GGA-PBE predicts that the (001) surface of RuIr (Pmmn) (14.2 Å film) has an electronic density of states near the Fermi level (within about 0.2 eV) of 1.242 states/eV per atom.
GGA-PBE predicts that the (100) surface of ThCr2Si2-type BaPd2As2 (I4/mmm) (4.4 Å film) has an electronic density of states near the Fermi level (within about 0.2 eV) of 0.504 states/eV per atom.
DFT-LDA gives the (001) face of BiPb (Fm-3m) (12.8 Å film) (remark: doubtful) an electronic density of states near the Fermi level (within about 0.2 eV) of 0.598 states/eV per atom.
GGA-PBE gives Pd (palladium) an electronic density of states near the Fermi level (within about 0.2 eV) of 2.242 states/eV per atom and a mean carrier speed at the Fermi energy of 2.797 10⁵ m/s.
GGA-PBEsol gives the (11-20) face of Al2CS (R-3m) (8.0 Å film) (remark: doubtful) an electronic density of states near the Fermi level (within about 0.2 eV) of 0.072 states/eV per atom.
r²SCAN+D3(BJ) gives a sheet of WMoTe4 (Pmn21) (2 layers) an electronic density of states near the Fermi level (within about 0.2 eV) of 0.157 states/eV per atom.
DFT-LDA predicts that sudburyite (PdSb) (P63/mmc) has an electronic density of states near the Fermi level (within about 0.2 eV) of 0.430 states/eV per atom and a mean carrier speed at the Fermi energy of 8.214 10⁵ m/s.
GGA-PBE predicts that the (11-20) face of hexagonal molybdenum phosphide (8.1 Å film) has an electronic density of states near the Fermi level (within about 0.2 eV) of 0.953 states/eV per atom.
vdW-DF-cx predicts that a film with its surfaces parallel to the (111) planes of Pt3Ti (about 9 Å thick) has an electronic density of states near the Fermi level (within about 0.2 eV) of 0.511 states/eV per atom.
GGA-PBEsol predicts that an isolated sheet of Td-tungsten ditelluride (2 layers) has an electronic density of states near the Fermi level (within about 0.2 eV) of 0.184 states/eV per atom.
r²SCAN gives C54 titanium digermanide (Fddd) an electronic density of states near the Fermi level (within about 0.2 eV) of 0.340 states/eV per atom.
DFT-LDA predicts that the (11-20) face of Nb2CO (P-6m2) (4.5 Å film) has an electronic density of states near the Fermi level (within about 0.2 eV) of 0.841 states/eV per atom.
DFT-LDA gives the (001) surface of orthorhombic MnP (Pnma) (8.8 Å film) an electronic density of states near the Fermi level (within about 0.2 eV) of 0.743 states/eV per atom, a spin polarization P close to the Fermi level of -22.42 % and a maximum atom-resolved spin moment of 2.216 μ_B.
r²SCAN+rVV10 predicts that NbSe2 (P63/mmc) has an electronic density of states near the Fermi level (within about 0.2 eV) of 0.881 states/eV per atom.
GGA-PBEsol predicts that a film with its surfaces parallel to the (100) planes of GaMnNi2 (about 8 Å thick ({110} on the underlying tetragonal axes)) has an electronic density of states near the Fermi level (within about 0.2 eV) of 0.753 states/eV per atom, a spin polarization P close to the Fermi level of -8.55 % and a maximum atom-resolved spin moment of 3.749 μ_B.
WC gives D03 triiron silicide an electronic density of states near the Fermi level (within about 0.2 eV) of 0.722 states/eV per atom, a mean carrier speed at the Fermi energy of 2.723 10⁵ m/s, a spin polarization P close to the Fermi level of -11.97 % and a maximum atom-resolved spin moment of 2.460 μ_B. In experiments on it, the ordered moment is 2.2 μB (for Fe).